First-principles data

Within PBEsol, YScN2 (P4/mmm, no. 123) (+1% uniaxial strain along [110]) is found to have a lowest zone-center optical phonon frequency (negative if imaginary) of -147.2 cm-1.
L12 TiPt3 was studied in SevenNet-l3i5 (machine-learned potential), where its Voigt–Reuss–Hill shear modulus equals 72.30 GPa, its aggregate Young's modulus Y (VRH) equals 196.8 GPa, its elastic tensor component C11 equals 316.7 GPa, its elastic tensor component C12 equals 196.0 GPa, its elastic tensor component C44 equals 81.57 GPa and its isotropic Poisson ratio (VRH) equals 0.361.
HgZnS2 (P3m1, no. 156) (at 2 GPa) was studied in r2SCAN, where its volume change equals -2.843 %.
Within LDA, tetragonal SrTiO3 (I4/mcm, no. 140) (-1% biaxial strain in the (001) plane) is found to have a lowest zone-center optical phonon frequency (negative if imaginary) of 57.37 cm-1.
cubic Y2O3 (Ia-3) (-1.2% biaxial strain in the (001) plane) was studied in MACE-MPA-0 (machine-learned potential), where its V/N equals 15 Å³ per atom. Experiment gives unstrained Y2O3 (Ia-3) a volume of 14.87 Å³/atom (diffraction).
Within SevenNet-0 (machine-learned potential), Cu3V2Sb4 (P6_3/mmc, no. 194) (-2.25% uniaxial strain along [1-100]) is found to have a strain energy E_s of 2.860 meV atom⁻¹ and a longitudinal stress in uniaxial tension (+) or compression (−) of -2.175 GPa.
Within MACE-MPA-0 (machine-learned potential), Ge2Sb2Se2Te3 (Cm, no. 8) (remark: without LO-TO splitting) is found to have a highest-frequency Γ mode without LO–TO splitting of 180 cm-1.
Within PBEsol, defect chalcopyrite HgGa2Se4 (I-4, no. 82) (-3% biaxial strain in the (110) plane) is found to have a V/N of 25 Å³ per atom.